DFT results

HSEsol predicts that SiS2-type BeBr2 has an atomic volume of 29.9 Å3/atom. Measurements on BeBr2 (Ibam) find a volume of 26.77 Å³/atom (diffraction). AM05 gives wurtz-stannite Cu2S4SiZn an atomic volume of 17.6 Å3/atom. Experimentally, it has a volume of 18.26 Å³/atom (296 K, diffraction). HSE06+D3 predicts that Pt5Se4 in P21/c has an atomic volume of 17.8 Å3/atom. In the lab, Pt5Se4 (P21/c) shows a volume of 18.35 Å³/atom (diffraction). r²SCAN+D3 predicts that galaxite (Al2MnO4) (remark: D3 may have made this false) has an atomic volume of 9.7 Å3/atom.